## ZrAsTe (P4/nmm)
r2SCAN+rVV10 results
V/N: 22.3 A^3/atom

## SbSeI (P3m1)
r2SCAN+rVV10 results
V/N: 32.8 A^3/atom
lab value: SbSeI (Pnma): volume = 31.15 Å³/atom (diffraction)